First-principles data

Crystal  Space group  Case  observed  Functional  Result
Li2In2SiS6  Cc  -  band gap = 3.61 eV (powder)  HSE06+D3  calculated band gap 3.3 eV
KTaO3 (potassium tantalate)  Pm-3m  -  a = 3.989 Å (single crystal)  DFT (LDA)  lattice constant a 3.952 Å
spinel mercury chromium sulfide  -  -  -  r2SCAN+rVV10, corrected for spin-orbit coupling  formation energy -0.9 eV per atom
LuCd4O(BO3)3  Cm  -  -  SCAN  lattice constant a 7.906 Å; lattice constant b 15.690 Å; lattice constant c 3.439 Å; cell angle β 99.66 degrees
α-titanium silicon carbide  -  -  volume = 11.96 Å³/atom (diffraction)  revPBE  volume 12 Å³ per atom
zinc-blende HgSe  F-43m  -  C44 = 23 GPa (single crystal)  optB88-vdW  elastic constant C33 52.2 GPa; elastic constant C44 18.1 GPa; elastic constant C66 18.1 GPa
D024 HfPd3  P63/mmc  -  formation enthalpy = -354 kJ/mol  BEEF-vdW  formation energy -0.8 eV per atom
CaFe4Sb12 skutterudite  -  -  -  PBE+U  longitudinal speed of sound 3.61 km/s; transverse speed of sound 2.12 km/s; Debye temperature 237 K
1T-titanium disulfide  -  -  volume = 19.14 Å³/atom (diffraction)  DFT-PBEsol  volume 18 Å³ per atom
CaNb2O6  Pbcn  -  -  r2SCANh  electronic permittivity 4.18
Hg3Se2Br2  C2/m  cell and ions relaxed in r2SCAN+rVV10  band gap = 2.22 eV (direct)  G0W0@r2SCAN, plus r2SCAN's shift by spin-orbit coupling  calculated band gap 2.6 eV
Nd2Zr2O7 (neodymium zirconate)  Fd-3m  -  -  DFT-PBE  highest phonon at Γ with LO-TO splitting 725 cm⁻¹